First-principles data

[DFT-PBE] ZrO₂ (Pca2₁), -2.4% equibiaxial strain in (100): volume per atom = 11.2 Å³ per atom [observed: unstrained ZrO2 (Pca21): volume = 11.28 Å³/atom (diffraction)]
[MACE-MPA-0 (machine-learned potential)] Ga₂Al₂N₃P (Pm): volume per atom = 13.1 Å³ per atom
[PET-MAD-S 1.6 (machine-learned potential)] LaAlO₃ (I4/mcm), +1% [001] uniaxial strain: volume per atom = 10.8 Å³ per atom [observed: unstrained LaAlO3 (Pm-3m): volume = 11.08 Å³/atom (diffraction)]
[PET-OMAD-S (machine-learned potential)] ordered Mg₀.₁₂₅Zn₀.₈₇₅O (P3m1), -1% equibiaxial strain in (0001): volume per atom = 11.7 Å³ per atom
[PET-OMat-S (machine-learned potential)] Cd₆S₄SeTe (P3m1): volume per atom = 28.3 Å³ per atom
[DFT-PBEsol] L12 TiNi₃ (Pm-3m): volume per atom = 11.3 Å³ per atom [observed: TiNi3 (P63/mmc): volume = 11.67 Å³/atom (diffraction)]
[PET-OMat-S (machine-learned potential)] R8 Ge (R-3), -0.75% biaxial strain in the (11-20) plane: volume per atom = 21.4 Å³ per atom [observed: unstrained Ge (Fd-3m): volume = 22.63 Å³/atom (diffraction)]
[EAM (force field)] Fe₂Co₃Pt (Cmmm), -0.8% equibiaxial strain in (100): volume per atom = 11.3 Å³ per atom
[SevenNet-l3i5 (machine-learned potential)] Ga₄Al₂N₃P₃ (P3m1), pressurized to 6 GPa: volume per atom = 14.9 Å³ per atom
[Stillinger-Weber (force field)] ordered CdS₀.₈₇₅Se₀.₁₂₅ (P3m1): volume per atom = 25.2 Å³ per atom
[rSCAN] Ti₃Nb₃Al₂C₄ (P-3m1), +2% equibiaxial strain in (0001): volume per atom = 13.5 Å³ per atom
[DFT-PBE] AgAlSeS (I2₁2₁2₁), -3% equibiaxial strain in (001): volume per atom = 22.9 Å³ per atom
[DFT-PBE] MgZnO2 (P3m1), +0.75% biaxial strain in the (11-20) plane: volume per atom = 12.4 Å³ per atom
[DFT-PBE] KNaCl2 (P-3m1), +1.5% biaxial strain in the (0001) plane: volume per atom = 28.1 Å³ per atom
[MACE-MPA-0 (machine-learned potential)] PdAuSn₈ (C222), +1.6% [010] uniaxial strain: volume per atom = 25.5 Å³ per atom
[DFT-PBEsol] CdB₂CGe (Ima2), pressurized to 9 GPa: volume per atom = 12.3 Å³ per atom
[SevenNet-l3i5 (machine-learned potential)] HfSn3Se8 (I-42m): volume per atom = 26.2 Å³ per atom
[DFT-PBEsol] beta-Sn (I4₁/amd), -1% equibiaxial strain in (001): volume per atom = 26.5 Å³ per atom [observed: unstrained Sn (I41/amd): volume = 27.06 Å³/atom (298 K, diffraction)]
[DFT (LDA)] ordered Ta₀.₅Nb₀.₅Ru₃ (P4/mmm), +1.6% equibiaxial strain in (001): volume per atom = 14.1 Å³ per atom
[PET-OMAD-S (machine-learned potential)] WZ InAs: volume per atom = 28.3 Å³ per atom [observed: InAs (F-43m): volume = 27.79 Å³/atom (diffraction)]
[DFT-r2SCAN] ordered In₀.₅Ga₀.₅N (P3m1), -4.5% [1-100] uniaxial strain: volume per atom = 13.2 Å³ per atom
[DFT-PBEsol] Ba₃Si₆N₂O₁₂ (P-3), +2% [1-100] uniaxial strain: volume per atom = 13.8 Å³ per atom
[DFT-PBE] RuNbN2 (P3m1), at 6 GPa: volume per atom = 12.3 Å³ per atom
[rVV10] WHfSe4 (P3m1): volume per atom = 23.7 Å³ per atom
[PET-OMat-S (machine-learned potential)] TiTaNbC₃ (P-3m1), 33% unlike-species pairs, P-3m1 ordering: volume per atom = 11.0 Å³ per atom
[DFT-PBE] Ti₅SiN₈ (F-43m), +2% equibiaxial strain in (001): volume per atom = 10.8 Å³ per atom
[DFT-PBEsol] Sr₂TiRuO₆ (P4/mmm): volume per atom = 11.8 Å³ per atom
[PET-OMat-S (machine-learned potential)] Mo₃CrN₄ (C2/m), +0.5% [0001] uniaxial strain: volume per atom = 9.7 Å³ per atom
[MACE-MPA-0 (machine-learned potential)] NbMoCo₄ (F-43m): volume per atom = 12.4 Å³ per atom
[DFT-r2SCAN] HgZnSSe (P3m1): volume per atom = 24.3 Å³ per atom
[SevenNet-l3i5+D3(BJ) (machine-learned potential)] Cd₃Se₂Te (Cmc2₁): volume per atom = 30.6 Å³ per atom
[DFT-PBEsol] Hg2SSe (P3m1): volume per atom = 27.3 Å³ per atom